Computed values

Sr7Co2O10 (space group Imm2)
functional: DFT-r2SCAN
remark: the magnetic order is undecided
net spin moment: 0.16 Bohr magnetons per atom

intermetallic Li<sub>3</sub>Ni<sub>4</sub>Zn<sub>4</sub>Ga<sub>5</sub> (space group No. 215)
functional: DFT-r2SCAN
ΔH<sub>f</sub>: -0.25 eV/atom

FeTaCl<sub>7</sub> (iron tantalum chloride) (space group No. 131)
functional: r2SCAN+rVV10
density ρ: 3.43 g/cm^3
formation energy ΔE<sub>cp</sub> relative to the most competing phases: 54 meV/atom
cohesive energy per atom: 3.93 eV/atom

intermetallic LiAu<sub>2</sub> (space group No. 227)
functional: DFT-r2SCAN
rigidity modulus: 30 GPa
modulus of elasticity: 80 GPa

Rb<sub>2</sub>LiYF<sub>6</sub> (rubidium lithium yttrium fluoride) (space group No. 225)
functional: DD-RSH-CAM with spin-orbit coupling
calculated excess of the smallest direct bandgap over the fundamental bandgap at the DD-RSH-CAM level: 0.00 eV

ZnF2 (space group I-42d)
functional: r2SCAN+U
V/N: 23.4 Å³/atom
experimental value: ZnF2 (P42/mnm): volume 11.56 Å³/atom (293 K, diffraction)

InTaI6 (space group R-3)
functional: DFT-r2SCAN
net spin moment: 0.00 Bohr magnetons per atom

AlRhO<sub>4</sub>H<sub>2</sub> (space group No. 26)
functional: a learned potential, on a structure that the potential relaxed and DFT didn't
MLIP-relaxed volume (no DFT relaxation): 8.64 Å³/atom
formation energy from a machine-learning potential on its own relaxed structure without DFT relaxation: -1.761 eV/atom
machine-learned force field energy above the hull of competing phases (MLFF-optimised geometry, not optimised by DFT): 74 meV/atom

Gd15YO20Se4 (space group P3m1)
functional: DFT-r2SCAN
calculated bandgap energy: 2.59 eV

Mg<sub>2</sub>PoTe (space group No. 187)
functional: DFT-HSE06
calculated bandgap energy: 1.25 eV

TmAgTe₂ (space group R3m, rhombohedral)
functional: r2SCAN+rVV10
density ρ: 7.14 g/cm^3
formation energy ΔE<sub>cp</sub> relative to the most competing phases: 23 meV/atom
experimental value: TmAgTe2 (trigonal, CuScS2 type, P3m1): density 7.93 g/cm³ (X-ray)

rutile (TiO<sub>2</sub>)
functional: HSE06+D3
calculated bandgap energy: 3.47 eV
experimental value: band gap 3.0 eV (rutile, direct)